Computed values

Calculations on TiV$_{5}$Mn$_{4}$ (P4/mmm) with PBEsol yield a stiffness matrix element C33 of 392.4 GPa, a stiffness matrix element C44 of 88.28 GPa, a Poisson's ratio ν$_{H}$ in the Hill approximation of 0.298, an isotropic aggregate V$_{P}$ of 7.194 km s⁻¹, a transverse sound velocity v$_{t}$ of the polycrystalline aggregate of 3.861 km s⁻¹ and an elastic Debye temperature θ$_{D}$ of 560.5 K.

With PBEsol, we obtain for AlSb (P63/mmc) a stiffness matrix element C33 of 103.2 GPa, a stiffness matrix element C44 of 22.26 GPa, a Poisson's ratio ν$_{H}$ in the Hill approximation of 0.357, an isotropic aggregate V$_{P}$ of 4.224 km s⁻¹, a transverse sound velocity v$_{t}$ of the polycrystalline aggregate of 1.992 km s⁻¹ and an elastic Debye temperature θ$_{D}$ of 234.3 K. Experiment gives AlSb (F-43m) a Poisson's ratio of 0.268 (isotropic average of measured elastic constants), a longitudinal speed of sound of 4.85 km/s (298 K) and a transverse speed of sound of 2.84 km/s. Experiment gives AlSb (zincblende, F-43m) a Debye temperature of 292 K (300 K).

With PBEsol, we obtain for Sc$_{3}$RhCu$_{2}$ (P-3m1) a stiffness matrix element C33 of 185.7 GPa, a stiffness matrix element C44 of 38.50 GPa, a Poisson's ratio ν$_{H}$ in the Hill approximation of 0.335, an isotropic aggregate V$_{P}$ of 5.272 km s⁻¹, a transverse sound velocity v$_{t}$ of the polycrystalline aggregate of 2.627 km s⁻¹ and an elastic Debye temperature θ$_{D}$ of 345.2 K.

With r2SCAN, we obtain for ordered Cs$_{0.5}$NaLi$_{1.5}$Bi (P3m1) a stiffness matrix element C33 of 28.85 GPa, a stiffness matrix element C44 of 0.67 GPa, a highest Γ-point phonon frequency of the simulation cell of 389.2 cm⁻¹, an excess enthalpy over a mechanical mixture of P3m1 CsNa$_{5}$Bi$_{2}$ and P3m1 CsLi$_{5}$Bi$_{2}$ of 26.14 meV per atom and a Poisson's ratio ν$_{H}$ in the Hill approximation of 0.360.

Calculations on CaPd2SiP (I4mm) with r2SCAN yield a stiffness matrix element C33 of 196.8 GPa, a stiffness matrix element C44 of 59.26 GPa, a Poisson's ratio ν$_{H}$ in the Hill approximation of 0.327, an isotropic aggregate V$_{P}$ of 5.480 km s⁻¹, a transverse sound velocity v$_{t}$ of the polycrystalline aggregate of 2.778 km s⁻¹ and an elastic Debye temperature θ$_{D}$ of 360.8 K.

With PBEsol, we obtain for BiTeS2O (P4/nmm) a stiffness matrix element C33 of 117.9 GPa, a stiffness matrix element C44 of 17.39 GPa, a Poisson's ratio ν$_{H}$ in the Hill approximation of 0.339, an isotropic aggregate V$_{P}$ of 4.112 km s⁻¹, a transverse sound velocity v$_{t}$ of the polycrystalline aggregate of 2.027 km s⁻¹ and an elastic Debye temperature θ$_{D}$ of 248.4 K.

With PBEsol, we obtain for Pd$_{9}$Sn$_{2}$Bi (P4/mmm) a stiffness matrix element C33 of 233.2 GPa, a stiffness matrix element C44 of 72.61 GPa and a Poisson's ratio ν$_{H}$ in the Hill approximation of 0.339.

With PBEsol, we obtain for Sr2Pd (I4/mcm) a stiffness matrix element C33 of 40.05 GPa, a stiffness matrix element C44 of 10.02 GPa, a Poisson's ratio ν$_{H}$ in the Hill approximation of 0.298, an isotropic aggregate V$_{P}$ of 3.174 km s⁻¹, a transverse sound velocity v$_{t}$ of the polycrystalline aggregate of 1.704 km s⁻¹ and an elastic Debye temperature θ$_{D}$ of 178.5 K.

With PBEsol, we obtain for Pd$_{6}$Cu$_{2}$Ge (P-62m) a stiffness matrix element C33 of 267.2 GPa, a stiffness matrix element C44 of 54.19 GPa, a Poisson's ratio ν$_{H}$ in the Hill approximation of 0.379, an isotropic aggregate V$_{P}$ of 4.752 km s⁻¹, a transverse sound velocity v$_{t}$ of the polycrystalline aggregate of 2.100 km s⁻¹ and an elastic Debye temperature θ$_{D}$ of 293.4 K.

Calculations on La4Cu2O (I4/mmm) with PBEsol yield a stiffness matrix element C33 of 102.2 GPa, a stiffness matrix element C44 of 14.97 GPa, a Poisson's ratio ν$_{H}$ in the Hill approximation of 0.350, an isotropic aggregate V$_{P}$ of 3.770 km s⁻¹, a transverse sound velocity v$_{t}$ of the polycrystalline aggregate of 1.809 km s⁻¹ and an elastic Debye temperature θ$_{D}$ of 208.5 K.

With r2SCAN, we obtain for Zr6Mn7 (R-3m) a stiffness matrix element C33 of 248.6 GPa, a stiffness matrix element C44 of 17.19 GPa, a Poisson's ratio ν$_{H}$ in the Hill approximation of 0.446, an isotropic aggregate V$_{P}$ of 5.028 km s⁻¹, a transverse sound velocity v$_{t}$ of the polycrystalline aggregate of 1.572 km s⁻¹ and an elastic Debye temperature θ$_{D}$ of 213.4 K.

With PBEsol, we obtain for Zr2AgAl2 (P4/mbm) a stiffness matrix element C33 of 171.1 GPa, a stiffness matrix element C44 of 104.5 GPa, a Poisson's ratio ν$_{H}$ in the Hill approximation of 0.237, an isotropic aggregate V$_{P}$ of 5.895 km s⁻¹, a transverse sound velocity v$_{t}$ of the polycrystalline aggregate of 3.460 km s⁻¹ and an elastic Debye temperature θ$_{D}$ of 430.4 K.

Calculations on Zr$_{4}$Al (I4/m) with PBEsol yield a stiffness matrix element C33 of 124.6 GPa, a stiffness matrix element C44 of 58.15 GPa, a Poisson's ratio ν$_{H}$ in the Hill approximation of 0.330, an isotropic aggregate V$_{P}$ of 4.939 km s⁻¹, a transverse sound velocity v$_{t}$ of the polycrystalline aggregate of 2.488 km s⁻¹ and an elastic Debye temperature θ$_{D}$ of 301.6 K.

With HISS, we obtain for CaY2AlO (P4/mmm) a stiffness matrix element C33 of 140.8 GPa, a stiffness matrix element C44 of 64.47 GPa, a Poisson's ratio ν$_{H}$ in the Hill approximation of 0.201, an isotropic aggregate V$_{P}$ of 6.251 km s⁻¹, a transverse sound velocity v$_{t}$ of the polycrystalline aggregate of 3.824 km s⁻¹ and an elastic Debye temperature θ$_{D}$ of 454.0 K.

With PBEsol, we obtain for Ca2Pd3Sn2 (R3m) a stiffness matrix element C33 of 102.5 GPa, a stiffness matrix element C44 of 34.17 GPa and a Poisson's ratio ν$_{H}$ in the Hill approximation of 0.332.

With PBEsol, we obtain for Zr$_{4}$Ag$_{3}$ (I4/mmm) a stiffness matrix element C33 of 134.9 GPa, a stiffness matrix element C44 of 75.99 GPa, a Poisson's ratio ν$_{H}$ in the Hill approximation of 0.330, an isotropic aggregate V$_{P}$ of 4.667 km s⁻¹, a transverse sound velocity v$_{t}$ of the polycrystalline aggregate of 2.352 km s⁻¹ and an elastic Debye temperature θ$_{D}$ of 289.5 K.